{"compound": "TlRbTe2", "space_group": "I4/mcm", "method": "HSE06", "calculated band gap [eV]": 0.86}
{"compound": "Mg3LaP3", "space_group": "P6_3/mmc", "method": "HSE06", "calculated band gap [eV]": 1.44}
{"compound": "La2Pt4InPb", "space_group": "P-3m1", "method": "r²SCAN", "calculated band gap [eV]": 0.00}
{"compound": "TiZrBa2O6", "space_group": "Amm2", "method": "r²SCANh", "calculated band gap [eV]": 4.14, "measured": "TiZrBa2O6 (alloy, Pm-3m): band gap 3.3 eV (diffuse reflectance)"}
{"compound": "LaSb3F12", "space_group": "R3m", "method": "HSE06", "calculated band gap [eV]": 5.88}
{"compound": "ordered CsTe0.5Se0.5", "space_group": "Imm2", "method": "HSE06", "calculated band gap [eV]": 2.05}
{"compound": "Sn4RuMn", "space_group": "I422", "method": "r²SCAN", "calculated band gap [eV]": 0.00}
{"compound": "YSrRbF6", "space_group": "P-6", "method": "HSE06", "calculated band gap [eV]": 9.23}
{"compound": "RbCdIn2P3", "space_group": "P3m1", "method": "HSE06", "calculated band gap [eV]": 1.09}
{"compound": "hexalithium disilicate", "space_group": "P-42_1m", "method": "HSE06", "calculated band gap [eV]": 6.71}
{"compound": "Li2AuP", "space_group": "Cmcm", "method": "HSEsol", "calculated band gap [eV]": 0.00}
{"compound": "Bi2Sr2Ba2O9", "space_group": "P-3m1", "method": "DD-RSH-CAM with spin-orbit coupling", "calculated band gap [eV]": 2.66}
{"compound": "Zn2CaN2", "space_group": "P-3m1", "method": "evGW0", "calculated band gap [eV]": 2.05, "measured": "band gap 1.9 eV (crystalline Zn2CaN2, powder, 300 K, optical absorption)"}
{"compound": "LuNa3Sb2", "space_group": "I-42d", "method": "HSE06 with spin-orbit coupling", "calculated band gap [eV]": 1.87}
{"compound": "Sn2Fr4S5", "space_group": "Cmc2_1", "method": "HSE06", "calculated band gap [eV]": 2.93}
{"compound": "AuTeBr7", "space_group": "P-1", "method": "r²SCAN+D4", "calculated band gap [eV]": 1.12}
{"compound": "Rh2LuGe2", "space_group": "I4/mmm", "method": "r²SCAN", "calculated band gap [eV]": 0.00}
{"compound": "TaKI3Cl3", "space_group": "R3m", "method": "HSE06", "calculated band gap [eV]": 1.95}
{"compound": "TcSc2O5", "space_group": "P4_2/m", "method": "r²SCAN", "calculated band gap [eV]": 1.79}
{"compound": "CoTi4C3", "space_group": "P6_3/mmc", "method": "r²SCAN", "calculated band gap [eV]": 0.00}
{"compound": "Y4Ag4O9", "space_group": "Cm", "method": "r²SCAN", "calculated band gap [eV]": 0.67}
{"compound": "tetragonal thallium indium selenide", "method": "DD-RSH-CAM with spin-orbit coupling", "calculated band gap [eV]": 1.01, "measured": "band gap 1.18 eV (300 K, optical absorption edge)"}
{"compound": "Bi2O2S", "space_group": "P4/nmm", "method": "HSE06", "calculated band gap [eV]": 1.32}
{"compound": "TcSr2NaH6", "space_group": "Fm-3m", "method": "r²SCAN", "calculated band gap [eV]": 1.88}